{"compound": "Pd₇AuAl₈", "space_group": "Cm", "method": "r2SCAN meta-GGA", "density of states within about 0.4 eV of the Fermi level [states/eV per atom]": 0.355}
{"compound": "MgFe₂Pd₉", "space_group": "P4/mmm", "method": "PBEsol+DMFT", "largest lasting moment of a d shell in the paramagnet [μB]": 2.976, "largest instantaneous moment of a d shell [μB]": 3.084}
{"compound": "SrPd5", "space_group": "F-43m", "method": "PET-OMat-S (machine-learned potential)", "volume [Å³ per atom]": 18, "experimental value": "SrPd5 (P6/mmm): volume 18.66 Å³/atom (diffraction)"}
{"compound": "Hf₃O", "space_group": "R32", "method": "DFT (PBEsol)", "remark": "doubtful", "mean distance to the nearest neighbour [Å]": 2.221, "lattice constant c [Å]": 30.39, "mean distance from the Hf site to its 2 nearest neighbours [Å]": 2.222}
{"compound": "antiperovskite Y₃TlC", "space_group": "Pm-3m", "method": "DFT (PBEsol)", "bulk modulus [GPa]": 85}
{"compound": "Rh₅Co₇", "space_group": "P3m1", "method": "DFT (PBEsol)", "formation energy [eV per atom]": 0.1}
{"compound": "A15 Nb₃Au", "system": "-1.2% biaxial strain parallel to (001)", "method": "SevenNet-l3i5 (machine-learned potential)", "energy relative to the unstrained cell [meV/atom]": 4.600, "mean in-plane stress, positive in tension [GPa]": -3.433}
{"compound": "Pb₄SnSe₃Te₂", "space_group": "R-3m", "method": "HSE06 hybrid DFT", "remark": "doubtful", "electron effective mass [electron masses]": 0.14}
{"compound": "CdZn₅STe₃Se₂", "space_group": "Pm", "system": "lattice fixed to that of MgZn₅STe₃Se₂", "method": "TASK", "hole mass (harmonic mean over directions) [m_e]": 0.368}
{"compound": "BaCu2Ga", "space_group": "R-3m", "method": "TM", "volume [Å³ per atom]": 22}
{"compound": "Cu6SnMoS8", "space_group": "F-43m", "method": "HSE06 hybrid DFT", "lattice constant a [Å]": 10.88, "density [g/cm³]": 4.398, "mean distance to the nearest neighbour [Å]": 2.302, "shortest distance from Cu to its first shell of neighbours [Å]": 2.325, "longest distance from Cu to its first shell of neighbours [Å]": 2.326, "experimental value": "Cu6SnMoS8 (hemusite): density 4.47 g/cm³"}
{"compound": "HfWCSi", "space_group": "R3m", "method": "DFT (PBEsol)", "volume [Å³ per atom]": 14}